First-principles data

Crystal; Symmetry; System; experiment; Method; Remark; Result
Mg3IrO6; R3; neutral O vacancy, O-rich; -; r²SCAN; -; energy of formation 3.37 eV
NbTi₂Si; P4₂/n; -; -; r²SCAN; -; "mass per unit volume 5.50 g/cm³; energy above the lowest-energy combination of other phases -3 meV/atom; atomization energy per atom 5.66 eV per atom; total DOS at the Fermi energy 0.78 per eV per atom"
(100)-oriented Zr₃YN₄ surface; Pm3̄m; -; -; RPBE; -; E_ads(N) from RPBE 0.40 eV
In₅Ge; Cmmm; -; -; r2SCAN+rVV10; -; volume 24.9 Å3/atom
ReCd7In16Ge8As32; I-42m; (211) surface; -; r2SCAN+rVV10; -; surface formation energy 0.79 J m⁻²
InHg₂CuS₄; Pmn2₁; -; -; r2SCAN+rVV10; -; volume 23.2 Å3/atom
Mg2PdAg; P4/mmm; -; -; r²SCAN; -; "mass per unit volume 6.48 g/cm³; energy above the lowest-energy combination of other phases 0 meV/atom; atomization energy per atom 3.07 eV per atom; total DOS at the Fermi energy 0.32 per eV per atom"
ordered Ge₀.₂₅Si₀.₇₅O₂; P3₂21; interstitial O (Oᵢ); -; the study of a defect (r2SCAN, against HSE06's band edges); -; "defect formation energy for a midgap Fermi level, minimized over the allowed atomic chemical potentials 3.19 eV; interstitial formation energy at mid-gap (elemental reference) 2.09 eV"
ordered AgZn₂In₀.₁₂₅Ga₀.₈₇₅S₄; I4̄2m; -; -; r2SCANh; -; formation energy -0.83 eV per atom
Al₈Ga₂AgNaS₁₆; I4̄m2; -; -; HSE06; -; formation energy -1.09 eV per atom
ordered Hf₀.₁₂₅Ti₀.₈₇₅Sn₂O₄; I222; -; -; r²SCAN; -; formation energy -2.22 eV per atom
(113̄)-oriented ordered Hf₀.₈₇₅Ti₀.₁₂₅O₂ surface; P1̄; -; -; r²SCAN; -; E_ads (NH₃, metal/metalloid ion site) -1.53 eV
(103)-oriented Ga₂Th surface; I4₁/amd; -; -; GGA-PBEsol; -; electron work function 4.13 eV
(101̄3)-oriented YLa₂O₃ surface; P3̄m1; -; -; r2SCAN+rVV10; -; surface formation energy 1.26 J m⁻²
Pd₁₅NbB₈; Cm; -; -; r²SCAN; -; formation energy -0.23 eV per atom
anhydrite (CaSO4); Cmcm; -; volume = 12.63 Å³/atom (diffraction); r²SCAN; -; volume 12.7 Å3/atom
(011̄)-oriented Ni₂Sc₃ surface; P1̄; non-spin-polarized; -; r²SCAN; -; electron work function 3.06 eV
(001)-oriented ZnPd₆Nb surface; P4/mmm; -; -; r²SCAN; on the Pd side of (001), with the saddle 0.54 eV below the gas; r2SCAN E_act for surface dissociation of H₂S (gas-phase initial state) 0.00 eV
ZnAg₂GeTe₃Se; Cm; -; -; r2SCAN+rVV10; -; volume 28.6 Å3/atom
WDyB₄; Pbam; -; -; r2SCAN+rVV10; -; "mass per unit volume 10.27 g/cm³; energy above the lowest-energy combination of other phases -48 meV/atom"
ZnCdGeS₄; I4̄; -; -; r²SCAN; -; minimum site-exchange energy of two unlike atoms 0.22 eV
(001)-oriented HfLu₄N₅ surface; I4/mmm; -; -; r²SCAN; -; H₂ adsorption energy ΔE_ads in the molecular state from r2SCAN -0.09 eV
InRuSc₂; P4/mmm; -; -; r²SCAN; -; surface energy of the most stable facet and termination 1.12 J m⁻²
HgY₃Te₂; Immm; -; -; r2SCAN+rVV10; -; "mass per unit volume 6.98 g/cm³; energy above the lowest-energy combination of other phases 9 meV/atom; atomization energy per atom 4.39 eV per atom; total DOS at the Fermi energy 0.38 per eV per atom"